Calculated properties

zirconium trichloride (ZrCl₃) [No. 193], under biaxial strain of +2% in the (112̄0) plane; DFT (LDA); theoretical energy gap: 0.00 eV
ScSb₃Se₄Te₂ [No. 160], uniaxial strain ε = +2% along [0001]; DFT (LDA); theoretical energy gap: 0.29 eV
hexagonal WO3 [P6/mmm]; HSE06@PBE; theoretical energy gap: 2.20 eV; vs experiment: WO3 (P6/mmm): band gap 2.81 eV (nanostructure, UV-vis diffuse reflectance)
ScAlB₂N₄ [No. 156]; DFT-PBEsol; theoretical energy gap: 1.74 eV